First-principles data

compound & space group & system & method & computed E$_{g}$ [eV] & experiment \\
\hline
hexagonal Cu$_{2}$Au$_{7}$ & P$\bar{6}$2m & - & BEEF-vdW & 0.00 & - \\
hexagonal Co$_{3}$RuNb$_{2}$ & P6$_{3}$/mmc & - & HSE06 & 0.00 & - \\
cubic InRhNbLi & F$\bar{4}$3m & - & HSE06 & 1.10 & - \\
rhombohedral Zn$_{3}$Cd$_{2}$STe$_{4}$(11$\bar{2}$0) & R3m & 6.5 Å thick layer & r²SCAN & 2.11 & - \\
Sr2MgZn & - & (110) film, about 8 Å thick, with Tl for the outermost Mg & LDA & 0.00 & - \\
1T-PdSe$_{2}$(11$\bar{2}$0) & - & 5.6 Å thick layer & LDA & 0.00 & bulk PdSe2 (Pbca): band gap = 0.4 eV (powder, resistivity) \\
SrZn₂GeSi & I4mm & (100) face, 8.7 Å thick & r²SCAN & 0.00 & - \\
Bi2Sb4SeTe8 & Cm & sheet, 2 layers & HSEsol & 0.79 & - \\
monoclinic SbGaSe$_{2}$Te & Pm & atomically thin sheet, 2-layer stack & rev-vdW-DF2 & 0.27 & - \\
tetragonal In$_{2}$GeSTe$_{2}$(110) & I4mm & 5.9 Å thick layer & HSE06 & 0.00 & - \\
rhombohedral Fe$_{6}$MgGe$_{4}$(0001) & R$\bar{3}$m & 6.5 Å thick layer & r²SCAN & 0.00 & - \\
monoclinic Cd$_{2}$BaCs$_{2}$Te$_{4}$ & C2/m & - & HSE06 & 2.24 & - \\
rhombohedral SnPbO$_{3}$(11$\bar{2}$0) & R$\bar{3}$c & 5.8 Å thick layer & HISS & 5.19 & bulk SnPbO3 (Fd-3m): band gap = 2.8 eV (powder, UV-vis diffuse reflectance) \\
monoclinic InLaO$_{3}$(010) & P2$_{1}$/m & 6.1 Å thick layer & HISS+SOC & 4.64 & - \\
Al$_{2}$Pd & - & (110)-oriented film, around 15 Å in thickness & r²SCAN & 0.00 & - \\
InGa4N4Sb & Imm2 & - & HSE06 & 0.00 & - \\
orthorhombic ZnSbI & Cmcm & - & TASK & 1.29 & - \\
YPdAuIn & F-43m & (110) surface, 9.6 Å film & HSE06 & 0.00 & - \\
monoclinic PbSeO$_{4}$(001) & P2$_{1}$/c & 3.5 Å thick layer & r2SCAN+rVV10 & 4.43 & bulk PbSeO4 (P21/c): band gap = 4.3 eV (powder, diffuse reflectance) \\
RhRu3Ni2 & Pm & - & HSE06 & 0.00 & - \\
rock-salt LaSe & Fm$\bar{3}$m & - & r2SCAN+D3(BJ)-ATM & 0.00 & band gap = 0 eV (NaCl type, a metal, no gap) \\
orthorhombic LiNaTe(010) & Pnma & 9.1 Å thick layer & HSE06 & 2.85 & - \\
CsCuCdSeS & C2/m & - & PBEsol & 1.87 & - \\
tetragonal scheelite NbLuO$_{4}$ & - & - & HSE06 & 5.49 & - \\